When Hf2ZrTiO8 in Pm (+1.5% biaxial strain in the (010) plane) is calculated with PBE, the theoretical band gap is 3.01 eV.
We ran r²SCAN on zinc sulphide (ZnS) in P6_3/mmc, hexagonal and found that its atomic volume is 16.4 Å3/atom. As measured, ZnS (8-layer polytype, P63mc) has a volume of 19.71 Å³/atom (diffraction).